Within PBE+D3(BJ), ZnGePAs in P3m1 is found to have a near-Fermi-level density of states (DOS, window half-width ≈ 0.2 eV) of 0.095 states/eV per atom.
CoNiAl$_{2}$ in P4/mmm (-2.4% biaxial strain in the (110) plane) was studied in GGA-PBEsol, where its near-Fermi-level density of states (DOS, window half-width ≈ 0.2 eV) equals 0.572 states/eV per atom, its mean magnitude of the group velocity on the Fermi surface equals 4.267 10⁵ m/s, its maximum spin magnetic moment on a single atom equals 0.000 μ_B, its strain energy per atom equals 4.354 meV per atom and its average in-plane stress (σ$_{xx}$ + σ$_{yy}$)/2 (tensile > 0) equals -2.302 GPa.
Within BLYP, W$_{2}$Nb$_{2}$Si$_{3}$Ge in Pmm2 (remark: doubtful: it relaxed to a cell whose proportions differ from the given one's by over 8%) is found to have a near-Fermi-level density of states (DOS, window half-width ≈ 0.2 eV) of 0.576 states/eV per atom.
Within GGA-PBE, CuHg$_{3}$ in Fm$\bar{3}$m is found to have a near-Fermi-level density of states (DOS, window half-width ≈ 0.2 eV) of 0.339 states/eV per atom and a mean magnitude of the group velocity on the Fermi surface of 10.36 10⁵ m/s.
Within GGA-PBEsol, AlSn in P3m1 is found to have a near-Fermi-level density of states (DOS, window half-width ≈ 0.2 eV) of 0.481 states/eV per atom.
Within r²SCAN, Cd$_{3}$Al in P4/mmm is found to have a near-Fermi-level density of states (DOS, window half-width ≈ 0.2 eV) of 0.381 states/eV per atom.
Within GGA-PBE, TaIrSi2 in Pmn21 (-3% biaxial strain in the (001) plane) is found to have a near-Fermi-level density of states (DOS, window half-width ≈ 0.2 eV) of 0.395 states/eV per atom, a strain energy per atom of 27.42 meV per atom and an average in-plane stress (σ$_{xx}$ + σ$_{yy}$)/2 (tensile > 0) of -10.18 GPa.
SnSi$_{3}$C$_{2}$Ge$_{2}$ in Cmm2 was studied in GGA-PBEsol, where its near-Fermi-level density of states (DOS, window half-width ≈ 0.2 eV) equals 0.207 states/eV per atom.
Within GGA-PBE, rock-salt ZrN is found to have a near-Fermi-level density of states (DOS, window half-width ≈ 0.2 eV) of 0.331 states/eV per atom, a mean magnitude of the group velocity on the Fermi surface of 10.23 10⁵ m/s, a G$_{H}$ of 149.5 GPa, a Young's modulus (Voigt–Reuss–Hill average) of 373.9 GPa, a single-crystal elastic constant C11 of 526.1 GPa and a single-crystal elastic constant C12 of 111.8 GPa. Measurements on ZrN (Fm-3m) find a shear modulus of 159 GPa (NaCl type), a Young's modulus of 510 GPa (fcc), a C11 of 471 GPa (rock salt) and a C12 of 88 GPa (295 K, neutron scattering).
InBSb$_{2}$ in P3m1 was studied in RPBE+D3, where its near-Fermi-level density of states (DOS, window half-width ≈ 0.2 eV) equals 0.236 states/eV per atom and its mean magnitude of the group velocity on the Fermi surface equals 4.861 10⁵ m/s.
Li$_{4}$AgCuBi$_{2}$ in R3m was studied in PBE+D3(BJ), where its near-Fermi-level density of states (DOS, window half-width ≈ 0.2 eV) equals 0.062 states/eV per atom.
Within r²SCAN, Ba$_{2}$TiTaO$_{6}$ in P4/mmm (on the lattice of Pb2TiTaO6) is found to have a near-Fermi-level density of states (DOS, window half-width ≈ 0.2 eV) of 0.208 states/eV per atom.